Calculated properties

gamma′-Ni3Al (Pm-3m); vdW-DF2; density of states within about 0.2 eV of the Fermi level: 0.906 states/eV per atom; mean Fermi velocity: 2.431 10⁵ m/s; spin polarisation near the Fermi level: -35.14 %; largest spin moment on one atom: 0.232 μB; vs measured: ordered moment = 0.075 μB (cubic Cu3Au type (L1_2), for Ni, magnetisation)
Ti3Ru2Pt (P4/mmm), (110) surface, 6.6 Å film; GGA-PBEsol; density of states within about 0.2 eV of the Fermi level: 0.632 states/eV per atom
SrLaCo (Cmcm), (001) surface, 5.9 Å film; HSE; density of states within about 0.2 eV of the Fermi level: 0.830 states/eV per atom
Sc-Pt-Ga compound Sc₃PtGa₅ (#189), (101̄0) slab, 5.7-Å-thick slab; r2SCAN+SOC; density of states within about 0.2 eV of the Fermi level: 0.960 states/eV per atom
Nb-Au-Ag compound NbAu₄Ag (#123), (110) slab, 8.1-Å-thick slab; DFT-LDA; density of states within about 0.2 eV of the Fermi level: 0.608 states/eV per atom
Sc-Rh-Au-Ag compound Sc₄RhAu₂Ag (#166), (112̄0) slab, 11.8-Å-thick slab; HSE03; density of states within about 0.2 eV of the Fermi level: 0.641 states/eV per atom
Ta2W (P-3m1), (10-11) surface, 9.2 Å film; r2SCAN+SOC; density of states within about 0.2 eV of the Fermi level: 0.983 states/eV per atom
calcium manganese antimonide (CaMnSb₂) (#129), (100) slab, 8.6-Å-thick slab; HISS (remark: not the ground state); density of states within about 0.2 eV of the Fermi level: 0.209 states/eV per atom; spin polarisation near the Fermi level: 28.94 %; largest spin moment on one atom: 4.153 μB
rubidium oxide (RbO₂) (#15), (010) slab, 6.8-Å-thick slab; r²SCAN; density of states within about 0.2 eV of the Fermi level: 1.275 states/eV per atom
Nb-Ni compound NbNi₈, film, in (100) orientation,, ~11 Å slab cut parallel to {110} of the cubic parent structure, with Pd occupying the outermost Ni sites; r²SCAN; density of states within about 0.2 eV of the Fermi level: 0.898 states/eV per atom; spin polarisation near the Fermi level: -55.06 %; largest spin moment on one atom: 0.571 μB
Mg-Sc-Ni-Cu compound MgScNiCu (#216), (110) slab, 8.8-Å-thick slab; GGA-PBEsol; density of states within about 0.2 eV of the Fermi level: 0.692 states/eV per atom
PdS (P63/mmc), (11-20) surface, 9.0 Å film; GGA-PBEsol; density of states within about 0.2 eV of the Fermi level: 0.557 states/eV per atom
molybdenum vanadium oxide (Mo₂VO₆) (#136), (001) slab, 12.5-Å-thick slab; r²SCAN (remark: doubtful: the cell's symmetry or starting geometry may have kept it from a lower structure); density of states within about 0.2 eV of the Fermi level: 0.283 states/eV per atom; spin polarisation near the Fermi level: 26.85 %; largest spin moment on one atom: 1.279 μB
Rh-Pt-Zn compound RhPt₂Zn₃ (#123); BEEF-vdW; density of states within about 0.2 eV of the Fermi level: 0.250 states/eV per atom; elastic constant C11: 171.4 GPa; elastic constant C12: 171.2 GPa; elastic constant C13: 135.8 GPa; elastic constant C33: 219.8 GPa; elastic constant C44: 86.23 GPa
W-Mo compound W₄Mo₃ (#160), (112̄0) slab, 8.9-Å-thick slab; r²SCAN; density of states within about 0.2 eV of the Fermi level: 0.756 states/eV per atom
(100) Ge₂NSc₂Y₂ surface (#139), 10.6-Å-thick slab; HSE; density of states within about 0.2 eV of the Fermi level: 0.308 states/eV per atom